Simulation summary

DFT-PBEsol gives Ca₂Au₂Cu (Immm, orthorhombic) an atomic volume of 21.6 Å3/atom.
DFT-r2SCAN predicts that Ta₃W₃Mo (R3m, rhombohedral) has an atomic volume of 16.6 Å3/atom.
r²SCAN+D4 gives Ga6Te5Se (Cm) an atomic volume of 29.7 Å3/atom.
CHGNet 0.3.0 (machine-learned potential) predicts that BeZn₂Se₂Te (P3m1, trigonal) has an atomic volume of 23.1 Å3/atom.
DFT-PBEsol predicts that B₃AlNAs₂P (Amm2, orthorhombic) has an atomic volume of 12.6 Å3/atom.
PET-OMat-S (machine-learned potential) gives Sc5Co (C2/m) an atomic volume of 21.6 Å3/atom.
DFT-HSE06 gives Ba2Zr3O8 (C2/m) an atomic volume of 16.5 Å3/atom.
DFT-PBEsol predicts that Ru₂CoNi₂Al₃ (R3m, rhombohedral) has an atomic volume of 12.2 Å3/atom.
HISS gives Zr₂TiPt₄Si₄ (Immm, orthorhombic) an atomic volume of 15.8 Å3/atom.
DFT-r2SCAN gives trinickel silicide (I4/mmm, tetragonal) an atomic volume of 10.4 Å3/atom.
DFT-PBEsol predicts that Zr₃TiGe₂ (Fmm2, orthorhombic) has an atomic volume of 18.6 Å3/atom.
Stillinger-Weber (force field) predicts that Hg₃CdSeSTe₂ (Pm, monoclinic) has an atomic volume of 29.9 Å3/atom.
SG4 predicts that BaCa₂Zn₁₁ (Immm, orthorhombic) has an atomic volume of 18.5 Å3/atom.
DFT-PBEsol predicts that Sc₂TaNbO₈ (P2, monoclinic) has an atomic volume of 11.6 Å3/atom.
PET-OMat-S+D3(BJ) (machine-learned potential) gives YClBr2 (C2/m) an atomic volume of 33.4 Å3/atom.
PET-OMat-S (machine-learned potential) predicts that NbCo2 (P63/mmc) has an atomic volume of 12.7 Å3/atom. In the lab, NbCo2 (Fd-3m) shows a volume of 12.95 Å³/atom (diffraction).
TM gives Mn₃Ge (Pm3̄n, cubic) (remark: doubtful) an atomic volume of 11.5 Å3/atom.
PET-MAD-S 1.6 (machine-learned potential) gives Hf4InGaN2 (P-6m2) an atomic volume of 16.2 Å3/atom.
MACE-MPA-0 (machine-learned potential) predicts that CoCr2Te4 (C2/m) has an atomic volume of 22.6 Å3/atom.
r²SCAN+rVV10 gives NiIrCu₁₂ (P1̄, triclinic) an atomic volume of 11.5 Å3/atom.
DFT-HSE06 predicts that scheelite lanthanum niobate has an atomic volume of 14.1 Å3/atom. Experimentally, LaNbO4 (C2/c) has a volume of 13.95 Å³/atom (diffraction).
DFT-HSE06 gives CuIrS2 (C2/m) an atomic volume of 16.9 Å3/atom.
rev-vdW-DF2 predicts that Ge₂BiSb₃Te₈ (Cm, monoclinic) has an atomic volume of 32.1 Å3/atom.
MACE-MPA-0 (machine-learned potential) gives ScInSe₂ (R3m, rhombohedral) an atomic volume of 26.0 Å3/atom.